Computed values

[HSEsol] TlBa₆Lu₂Ta₃O₁₈ (space group I4/m): net magnetic moment = 0.0 μB/atom
[r2SCAN+rVV10] Na₂CdTe₂ (space group Cmc2₁): formation energy = -0.9 eV/atom
[DFT-r2SCAN] Hf₅Sb₃ (213̄0) surface (space group P6₃/mcm): work function = 4.2 eV
[DFT-r2SCAN] Sr₅H₂Si₂O₈ (001) surface (space group P2₁/c): ionization energy = 4.7 eV
[r2SCAN+rVV10] BaPo (space group Fm3̄m): density = 6.30 g/cm³, energy above competing phases = -278 meV/atom, cohesive energy = 4.20 eV/atom; vs measured: density = 6.3 g/cm³ (halite type)
[DFT-r2SCAN] ZnAlNS (space group Pca21): bulk modulus = 130 GPa
[DFT (LDA)] Al₄SiC₄ (space group Pmmn): volume = 11 Å³/atom; vs measured: Al4SiC4 (P63mc): volume = 11.20 Å³/atom (298 K, diffraction)
[DFT-r2SCAN] face-centered cubic Cd (100) surface: work function = 3.9 eV; vs measured: Cd (P63/mmc): work function = 4.22 eV (relatively uncertain, contact potential difference)
[DFT-HSE06] CuMg2InW4O16 (space group C2): formation energy = -2.1 eV/atom
[DFT-r2SCAN] Hf₂TiOs₂Au₂ (001) surface (space group I4/mmm): adsorption energy of whole H2O in r2SCAN = -0.20 eV
[DFT-r2SCAN] YSc₂Rh (space group Pnma): net magnetic moment = 0.1 μB/atom
[DFT-HSE06] Ta2O5 (space group P4/nmm): calculated least direct gap = 4.55 eV, calculated band gap with spin-orbit coupling = 4.55 eV, density = 7.39 g/cm³, energy above competing phases = 67 meV/atom; vs measured: Ta2O5 (Amm2): band gap = 4.0 eV (powder, diffuse reflectance); Ta2O5 (phase not stated): band gap = 3.9 eV, density = 8.02 g/cm³